Simulation summary

InFeLi2O4 (I-4m2) by HSE06, on the structure from r2SCAN+U, of the electrons alone, at long wavelengths → double refraction 0.081, refr. index 2.094
YCrO3 (Pnma) by HSE06, on the structure from r2SCAN+U, of the electrons alone, at long wavelengths → double refraction 0.034, refr. index 2.144
ScAgSe2 (P2_12_12_1) by r2SCANh, of the electrons alone, at long wavelengths → double refraction 0.112, refr. index 2.943
mercuric sulfate (HgSO4) (Pmn2_1) by r2SCANh, of the electrons alone, at long wavelengths → double refraction 0.101, refr. index 1.832; vs expt.: refractive index = 1.81 (at 589 nm, middle principal value)
kappa-gallium(III) oxide (Pna2_1) by r2SCAN, of the electrons alone, at long wavelengths → double refraction 0.026, refr. index 1.971; vs expt.: Ga2O3 (Pna21): refractive index = 1.94 (film, 185 nm, at 633 nm, spectroscopic ellipsometry)
Cu2SiS3 (Cmc2_1) by B3LYP, of the electrons alone, at long wavelengths → double refraction 0.089, refr. index 2.511
GeSi7 (P-43m) by r2SCAN, of the electrons alone, at long wavelengths → double refraction 0.000, refr. index 3.469
Ti2GeO6 (P-31m) by B3LYP, of the electrons alone, at long wavelengths → double refraction 0.277, refr. index 2.374